At the r2SCAN+SOC level, Rb2ThSnS4 (No. 10) shows a formation energy per atom of -1.58 eV atom⁻¹. At the DFT (r2SCAN) level, V2Pd (P4/nmm) (at 2 GPa) shows a volume change of -1.018 %. According to hybrid DFT (HSE06), FeGe (Pm-3m) has a V/N of 11.4 A^3/atom. In the lab, FeGe (P213) shows a volume of 12.89 Å³/atom (diffraction). At the DFT (PBEsol) level, Cd3PBrI2 (No. 6) (+1.5% axial strain along [010] at fixed cross-section) (remark: without LO-TO splitting) shows a highest Γ-point phonon frequency of 342 1/cm.